DFT results

ordered Sn<sub>0.25</sub>Si<sub>0.75</sub> (P-4m2) was studied in DFT (LDA), where its lowest optical-branch frequency at the BZ center (negative for an imaginary mode) equals 90.68 1/cm.
Zr<sub>2</sub>HfN<sub>3</sub> (C2/m) was studied in DFT-PBE, where its ρ equals 9.300 g/cc and its mean NN distance equals 2.272 Å.
Within MACE-MPA-0 (machine-learned potential), CoRhLu<sub>2</sub>C<sub>2</sub> (Pmmm) is found to have a mean atomic volume of 14.9 A^3/atom.
TaAlBa<sub>2</sub>O<sub>6</sub> (P4/mmm) (biaxially strained by -2% in the (100) plane) was studied in DFT-PBEsol, where its energy relative to the unstrained structure equals 12.01 meV atom⁻¹ and its mean in-plane stress (negative in compression) equals -7.519 GPa.
Within DFT-PBEsol, PtCo<sub>2</sub>Nb (P4/mmm) (uniaxial strain ε = +2% along [110]) is found to have an average strain perpendicular to the loading direction of -0.564 %.
Within DFT-PBEsol, ordered MoSe<sub>1.5</sub>Te<sub>0.5</sub> (P3m1) is found to have a hole effective mass m<sub>h</sub>* harmonically averaged over directions of 1.254 m_e.
Within hybrid DFT (HSE06), ordered ScAl<sub>0.5</sub>Ga<sub>0.5</sub>O<sub>3</sub> (R3) (biaxially strained by +2.4% in the (0001) plane) is found to have a calculated E<sub>g</sub>^dir of 5.985 eV.
Ru<sub>2</sub>WTa (Pmmm) was studied in PET-OMat-S (machine-learned potential) (remark: without LO-TO splitting), where its top zone-centre optical mode equals 207 1/cm.
Experimentally, unstrained Cu2Mg (Fd-3m) has a density of 5.7924 g/cm³ (single crystal, 200 K). Experimentally, unstrained Cu2Mg (cubic Laves, Cu2Mg type, Fd-3m) has a = 7.05 Å. Within DFT-PBEsol, Cu<sub>2</sub>Mg Laves phase (biaxially strained by -1.5% in the (111) plane) is found to have a unit cell dimension a of 6.899 Å, a ρ of 6.129 g/cc, a mean NN distance of 2.565 Å, a minimum distance from Cu to its nearest neighbors of 2.417 Å, a maximum distance from Cu to its first-shell neighbors of 2.460 Å and a strain along the (111) plane normal of 1.119 %.
Within DFT (LDA), YScGaN3 (I4mm) is found to have a heat of formation of -1.51 eV per atom.
GaSc<sub>5</sub>YN<sub>7</sub> (Cm) (biaxially strained by +2.4% in the (001) plane) was studied in DFT (r2SCAN), where its calculated E<sub>g</sub> equals 0.60 eV.
As measured, unstrained ZnO (P63mc) has a volume of 11.90 Å³/atom (298 K, diffraction). B3 ZnO (biaxially strained by -1.5% in the (111) plane) was studied in rigid-ion Morse (force field), where its mean atomic volume equals 11.5 A^3/atom.
Within DFT-PBEsol, MoWO5 (Amm2) is found to have a mean atomic volume of 13.1 A^3/atom.
Cr<sub>2</sub>OTeBr<sub>2</sub> (Pmm2) was studied in rev-vdW-DF2, where its mean atomic volume equals 24.0 A^3/atom.
Within DFT-PBE, PbSiC<sub>2</sub> (P3m1) (-1.5% biaxial strain in (10-10), no Poisson relaxation) is found to have an energy relative to the unstrained structure of 7.382 meV atom⁻¹ and a mean in-plane stress (negative in compression) of -5.703 GPa.
Within DFT (r2SCAN), AlCuPt (P3m1) (at 9 GPa) is found to have a lowest optical-branch frequency at the BZ center (negative for an imaginary mode) of 92.22 1/cm.
antiperovskite Rh3ErC was studied in SevenNet-l3i5 (machine-learned potential), where its heat of formation equals -0.57 eV per atom.
Al<sub>3</sub>P<sub>2</sub>As (P3m1) was studied in PBEsol+D3(BJ), where its heat of formation equals -0.46 eV per atom.
Within DFT-PBEsol, TaScSn<sub>2</sub>O<sub>6</sub> (Fm-3m) (same cell size and shape as Sn<sub>2</sub>FeTaO<sub>6</sub>) is found to have a calculated E<sub>g</sub> of 1.73 eV.
ordered TiPtSi<sub>0.5</sub>Ge<sub>0.5</sub> (P-4m2) (uniaxial strain ε = -3.6% along [100]) was studied in DFT (r2SCAN), where its lowest optical-branch frequency at the BZ center (negative for an imaginary mode) equals 113.2 1/cm.
Nb<sub>3</sub>Hf<sub>3</sub>C<sub>2</sub>N<sub>4</sub> (C2/m) was studied in DFT (r2SCAN), where its minimum distance from Nb to its nearest neighbors equals 2.204 Å and its maximum distance from Nb to its first-shell neighbors equals 2.301 Å.
Within PET-MAD-S 1.6 (machine-learned potential), SnPb3Si (R3m) is found to have a mean atomic volume of 35.7 A^3/atom.
Experiment gives unstrained RuSrO3 (orthorhombic perovskite, Pnma) a saturation moment per atom of 0.28 μB. Within AM05, tetragonal RuSrO<sub>3</sub> (I4/mcm) (uniaxial strain ε = -2.4% along [100]) is found to have a net spin moment of 0.31 μB/atom.
Within WC, AlAgO3 (Pm-3m) is found to have a mean atomic volume of 12.4 A^3/atom.